{"formula": "SnPbGe2Si16", "sg": "Pm", "case": "+1.5% biaxial strain in the (001) plane", "xc": "DFT (PBE)", "atomic volume [Å³ per atom]": 22.8}
{"formula": "Ti2Si3C5", "sg": "R3m, no. 160", "xc": "DFT (PBEsol)", "atomic volume [Å³ per atom]": 11.3}
{"formula": "WSi3O8", "sg": "C2", "xc": "PET-OMAD-S (machine-learned potential)", "atomic volume [Å³ per atom]": 16.3}
{"formula": "Hg4S2TeSe", "sg": "P-4m2, no. 115", "case": "+1.2% biaxial strain in the (110) plane", "xc": "Stillinger-Weber (force field)", "atomic volume [Å³ per atom]": 28.0}
{"formula": "In2Sc3Al3N8", "sg": "Cm, no. 8", "xc": "DFT (PBE)", "atomic volume [Å³ per atom]": 13.4}
{"formula": "CaGa2", "sg": "P63/mmc, no. 194", "case": "+1% biaxial strain in the (0001) plane", "xc": "DFT (r2SCAN)", "atomic volume [Å³ per atom]": 21.3}
{"formula": "Y2PCl3", "sg": "P4/mmm, no. 123", "case": "+1.5% biaxial strain in the (100) plane", "xc": "MACE-MPA-0 (machine-learned potential)", "atomic volume [Å³ per atom]": 28.5}
{"formula": "Mo2VReS8", "sg": "Pmm2, no. 25", "case": "+3% biaxial strain in the (010) plane", "xc": "DFT-LDA", "atomic volume [Å³ per atom]": 17.1}
{"formula": "ZnCd3S3Se", "sg": "P1, no. 1", "case": "P1 order with 42% unlike pairs", "xc": "Stillinger-Weber (force field)", "atomic volume [Å³ per atom]": 24.2}
{"formula": "TiP", "sg": "P63/mmc", "xc": "MACE-MPA-0 (machine-learned potential)", "atomic volume [Å³ per atom]": 15.4}
{"formula": "delta-NbN", "lab value": "volume = 10.52 Å³/atom (diffraction)", "xc": "rev-vdW-DF2", "atomic volume [Å³ per atom]": 10.7}
{"formula": "HfW2N3", "sg": "P-3m1", "xc": "DFT (PBEsol)", "atomic volume [Å³ per atom]": 10.4}
{"formula": "Si7Ge", "sg": "P-43m", "xc": "DFT (PBE)", "atomic volume [Å³ per atom]": 20.9}
{"formula": "Ga3AlN4", "sg": "Cm, no. 8", "xc": "GFN1-xTB (tight binding)", "atomic volume [Å³ per atom]": 12.8}
{"formula": "YCo5", "sg": "P6/mmm, no. 191", "case": "+2.25% biaxial strain in the (0001) plane", "lab value": "unstrained YCo5 (P6/mmm): volume = 14.06 Å³/atom (diffraction)", "xc": "DFT (PBEsol)", "atomic volume [Å³ per atom]": 13.5}
{"formula": "Ag2GaAlS4", "sg": "I-4", "xc": "MACE-MPA-0 (machine-learned potential)", "atomic volume [Å³ per atom]": 22.0}